Within PBE+D3(BJ), a sheet of WMoS4 in C2/m (1 layer) is found to have a formation energy of -0.9 eV/atom.
Within GGA-PBE, SnPb₂SiCGe₃ in Amm2 is found to have a density of states within about 0.2 eV of the Fermi energy of 0.133 states/eV per atom.
wurtzite GaAs in P6₃mc was studied in HSE06@PBE, where its computed band-gap energy equals 0.7 eV. Measurements on GaAs (F-43m) find a band gap of 1.43 eV (bulk).
InGaSb₂(11-20) in P3m1 (8.9 Å film) was studied in GGA-PBEsol, where its average nearest-neighbor distance ⟨dNN⟩ equals 2.682 Å, its slab thickness between the outermost nuclei equals 7.542 Å and its shortest interatomic contact equals 2.616 Å.
Within GGA-PBEsol, Pb incorporated on the Sc sublattice (Pb_Sc) (next to 2 Se and 4 Te) in Ge₂Sc₂SeTe₄ in Cm (1 in 8) is found to have a substitutional energy of 2.7 eV.
A neutral missing Hf atom (v_Hf) in HfZrS₄ in P-3m1 (36-atom cell) was studied in PBE+D3(BJ) (remark: doubtful: the moment doesn't fit the electron count, so bands are partly filled on this k-mesh), where its computed gap between the highest occupied and lowest unoccupied levels equals 0.000 eV.
Within PET-OMat-S (machine-learned potential), Zr2PdZn in P4/mmm is found to have a B0 of 115 GPa.
Within LAK, Ta₃Zr₃Sn₂ in Pmm2 (remark: doubtful: it includes the strain energy of another functional's geometry) is found to have a formation energy of 0.0 eV/atom.
The (001) surface of CsI3 in Pnma (5.0 Å film) was studied in r²SCAN, where its average nearest-neighbor distance ⟨dNN⟩ equals 3.155 Å, its slab thickness between the outermost nuclei equals 5.031 Å and its shortest interatomic contact equals 2.850 Å.
Within DFT-LDA, Ga4AlSb5 in Imm2 is found to have an isotropic aggregate VS of 2.504 km s⁻¹ and a Debye temperature from elastic constants of 272.7 K.
Within r²SCAN, the (110) surface of CuInTe2 in I-42d (8.9 Å film) is found to have a surface energy of 0.4 J/m2.
The (100) surface of orthorhombic NiGe in Pnma (8.0 Å film) was studied in GGA-PBEsol, where its average nearest-neighbor distance ⟨dNN⟩ equals 2.349 Å, its slab thickness between the outermost nuclei equals 7.203 Å and its shortest interatomic contact equals 2.310 Å.
Within r²SCAN, ilmenite-type LiNbO3 in R-3 is found to have a V/N of 11 Å³/atom. As measured, it has a volume of 11.26 Å³/atom (diffraction).
Within GFN1-xTB (tight binding), zinc blende SiGe is found to have a computed largest energy gap near the Fermi level of 0.343 eV and a computed gap between the highest occupied and lowest unoccupied levels of 0.343 eV. In the lab, Si0.5Ge0.5 (alloy, amorphous) shows an optical gap of 1.43 eV (film, hydrogenated a-Si,Ge:H, about 50 at.% Ge, magnetron sputtered, Tauc plot).
Within GGA-PBE, Ge₅SSeTe₃ in Cm is found to have a shortest interatomic contact of 2.493 Å.
Within GGA-PBEsol, a neutral P vacancy in Au3PS3 in R3c (28-atom cell) is found to have a mean outward relaxation of the nearest neighbours around the defect of -0.066 Å and a displacement d_max of the most displaced host atom of 0.497 Å.
Within GGA-PBE, MnFeNi₂ in I-4m2 is found to have a formation energy of 0.0 eV/atom.
A neutral missing Se atom (v_Se) in Cd₂SSe in P-4m2 (32-atom cell) was studied in GGA-PBE, where its mean outward relaxation of the nearest neighbours around the defect equals -0.151 Å and its displacement d_max of the most displaced host atom equals 0.726 Å.
Within PET-OMat-S (machine-learned potential), a neutral missing Tl atom (v_Tl) (next to 1 Al, 9 Mg and 2 Tl) in Mg₁₇Tl₆Al₆ in C2 (29-atom cell, from the pure elements) is found to have a formation enthalpy of 0.1 eV.
Ni₂Ge₃ in P-3m1 was studied in SevenNet-l3i5 (machine-learned potential), where its formation energy equals -0.1 eV/atom.
Within PET-OMat-S (machine-learned potential), Hf₆ZrTiN₈ in Fm-3m is found to have a formation energy of -1.8 eV/atom.
Within PBE+D3, a two-dimensional crystal of AlB₃N₄ is found to have a formation energy of -0.9 eV/atom.
Within GGA-PBEsol, the (110) surface of CoNiGeSi in Pmm2 (8.9 Å film) is found to have a vacuum work function of 4.9 eV.
MnP-type PdSi in Pnma was studied in r²SCAN, where its formation energy equals -0.5 eV/atom. As measured, it has a formation enthalpy of -57.8 kJ/mol.